Simulation summary

| compound | space group | system | measured | method | remark | result |
|---|---|---|---|---|---|---|
| cubic Ti2NbGa intermetallic | Fm-3m, no. 225 | - | - | r2SCAN | - | intrinsic resistivity at 300 K 25.0 uOhm cm |
| tetragonal ordered Pd2Ge0.5Si0.5 | P4mm, no. 99 | - | - | LDA | - | formation energy per atom -0.60 eV per atom |
| orthorhombic W2IrRh intermetallic | Pmm2, no. 25 | - | - | PET-OMat-S (machine-learned potential) | - | lowest ω_opt(Γ) (< 0 if imaginary) 87.67 cm^-1 |
| orthorhombic Sn2CSi5 | Cmm2, no. 35 | - | - | PET-OMAD-S (machine-learned potential) | - | bulk modulus B_0 87 GPa |
| Co2As2O7 | C2/m | at 15 GPa | - | mBEEF | doubtful: the cell isn't fully relaxed | largest atomic spin magnetic moment 2.687 μ_B |
| orthorhombic Ti2CuAl5 intermetallic | Cmmm, no. 65 | - | - | EAM (force field) | without LO-TO splitting | maximum zone-center phonon frequency (no LO-TO splitting) 301 cm^-1 |
| trigonal strontium indium aluminum germanide (SrInAlGe2) | P3m1, no. 156 | - | - | r2SCAN | - | cell length a 4.374 Å; unit-cell edge length c 7.553 Å; D_calc 4.973 g/cc; ⟨d_NN⟩ 2.761 Å |
| tetragonal BaSe2S | P-421m, no. 113 | -2% uniaxial strain along [100] | - | PET-OMat-S (machine-learned potential) | - | V/N 28.9 Å³ per atom |
| hexagonal hafnium titanium sulfide (Hf5TiS6) | P-62m, no. 189 | - | - | rev-vdW-DF2 | - | D(E) averaged from about 0.4 eV below to about 0.4 eV above E_F 0.149 states/eV per atom |
| Ta8AlGaGe2 | P422 | -1.2% biaxial strain in the (001) plane | - | r2SCAN+SOC | - | D(E) averaged from about 0.4 eV below to about 0.4 eV above E_F 0.516 states/eV per atom; energy relative to the unstrained structure 6.200 meV/atom; ⟨σ_∥⟩ (tension positive) -4.624 GPa |
| hexagonal aluminum cobalt germanide (AlCo3Ge2) | P6/mmm, no. 191 | - | - | MACE-MPA-0 (machine-learned potential) | - | single-crystal elastic constant C44 77.14 GPa; ν (Hill average) 0.273; aggregate compressional wave velocity V_P 6.314 km/s; isotropic aggregate V_S 3.527 km/s; θ_D^el 487.1 K |
| wurtzite BAs | - | -0.5% biaxial strain in the (10-10) plane | unstrained BAs (zinc blende, F-43m): highest zone-centre phonon = 698 cm⁻¹ (single crystal, 294 K, Raman spectroscopy) | PBEsol | without LO-TO splitting | maximum zone-center phonon frequency (no LO-TO splitting) 711 cm^-1 |